Calculated properties

| Compound | Space group | Case | Method | Remark | Result | experimental value |
|---|---|---|---|---|---|---|
| orthorhombic GeSn3TeSe3 | Amm2, no. 38 | - | r2SCAN | - | density 5.886 g/cm3; average distance from each atom to its closest neighbor 2.821 angstrom; a-axis lattice constant 4.197 angstrom; cell parameter along the b axis 12.09 angstrom; unit-cell parameter c 8.820 angstrom; mean distance d_avg of the 6 nearest atoms from the Ge site 2.993 angstrom | - |
| monoclinic V7Mo2 | C2/m, no. 12 | +2.25% biaxial strain in the (100) plane, other dimensions held | PBEsol | - | calculated electronic band gap 0.00 eV | - |
| Pb2SeTe | - | atomically thin sheet | GW (G₀W₀@PBE) | doubtful: differences from other cells or methods may come from unequal k-meshes, smearings or other settings | calculated minimum direct energy gap 1.425 eV | - |
| orthorhombic SrCu2SiTe4 | I222, no. 23 | - | r2SCAN | - | a-axis lattice constant 7.024 angstrom; cell parameter along the b axis 7.911 angstrom; unit-cell parameter c 8.541 angstrom; density 5.271 g/cm3; average distance from each atom to its closest neighbor 2.623 angstrom | - |
| monoclinic Mg2SnCdSe4 | C2/m, no. 12 | +1.5% biaxial strain in the (010) plane | r2SCAN | - | average volume per atom 23.3 Å³/atom | - |
| orthorhombic ScHfPt4Si2 | Amm2, no. 38 | - | SevenNet-0 (machine-learned potential) | - | lowest zone-centre optic mode frequency (negative when imaginary) 42.41 cm⁻¹ | - |
| rhombohedral Bi8Te3 | R-3m, no. 166 | - | GFN1-xTB (tight binding) | - | average volume per atom 32.4 Å³/atom | - |
| monoclinic SO2 | P2_1, no. 4 | - | PBEsol+D3 | - | average volume per atom 16.3 Å³/atom | SO2 (Aea2): volume 18.45 Å³/atom (143 K, diffraction) |
| trigonal Pd2AuTe6 | P-31c, no. 163 | - | SevenNet-l3i5 (machine-learned potential) | - | bulk modulus K 48 GPa | - |
| Ge4SeTe3 | Cm | - | r²SCAN-L | doubtful | average electron effective mass 0.16 mₑ | - |
| cubic NbCo2Pb | Fm-3m, no. 225 | - | PBEsol | doubtful: two programs disagree under PBEsol | optical constant k at λ = 193 nm 2.305 | - |
| cubic perovskite KTaO3 | - | +1% biaxial strain in the (110) plane | PBEsol | - | E_strain 2.971 meV per atom; average in-plane stress (tensile positive) 3.869 GPa | - |
| TiCoNi2 | P4/mmm | on the lattice of TiNi2Pd | SevenNet-0 (machine-learned potential) | doubtful: it relaxed to a cell whose proportions differ from the given one's by over 8% | VRH shear modulus G 36.91 GPa; modulus of elasticity (Hill average) 101.8 GPa; elastic tensor component C11 176.4 GPa; elastic tensor component C12 96.91 GPa; elastic tensor component C13 143.7 GPa; elastic tensor component C33 197.1 GPa | - |
| pyrochlore-type In2Si2O7 | - | at 15 GPa | PET-OMat-S (machine-learned potential) | - | average volume per atom 9.3 Å³/atom | In2Si2O7 (C2/m) at ambient pressure: volume 11.89 Å³/atom (300 K, diffraction) |
| orthorhombic Mn3Co2PtCu2 | Fmm2, no. 42 | - | HSE06 | - | magnetic moment 0.00 μ_B/atom | - |
| Fe6Ga2N | P4/mmm | +1.6% biaxial strain in the (001) plane | PBEsol+DMFT | - | largest paramagnetic-state d-shell local moment at long times 1.657 μ_B; max. d-shell μ_inst 2.260 μ_B | - |
| monoclinic Al8C2S7O | Cm, no. 8 | -1.5% biaxial strain in the (010) plane | HSE06 | - | a-axis lattice constant 9.822 angstrom; cell parameter along the b axis 6.722 angstrom; unit-cell parameter c 9.933 angstrom; density 2.440 g/cm3; average distance from each atom to its closest neighbor 2.049 angstrom; minimum first-shell distance around S 2.208 angstrom | - |
| monoclinic Cu2Ni3Sn2 | C2/m, no. 12 | at 9 GPa | vdW-DF2 | - | average volume per atom 16.4 Å³/atom | - |
| tetragonal Sc3HfAg4 | P4/mmm, no. 123 | - | r2SCAN | - | average volume per atom 19.8 Å³/atom | - |
| K2NiF4-type Ca2GeO4 | I4/mmm | +0.75% biaxial strain in the (100) plane | PBEsol | - | average volume per atom 11.8 Å³/atom | unstrained Ca2GeO4 (Pnma): volume 14.46 Å³/atom (295 K, diffraction) |
| triclinic C6H2B2Cl2Se4 | P-1, no. 2 | at 2 GPa | optB88-vdW | - | average electron effective mass 1.28 mₑ | - |
| cubic ZrIr7 | Fm-3m, no. 225 | - | M11-L | - | DOS near EF (about ±0.2 eV) 0.578 states/eV per atom | - |
| triclinic C8H16N2O8S2 | P-1, no. 2 | at 6 GPa | DD-r²SCANH | - | calculated minimum direct energy gap 6.015 eV | - |
| rhombohedral Li7NbO6 | R3, no. 146 | +2% biaxial strain in the (11-20) plane | PBEsol | doubtful | average electron effective mass 2.60 mₑ | - |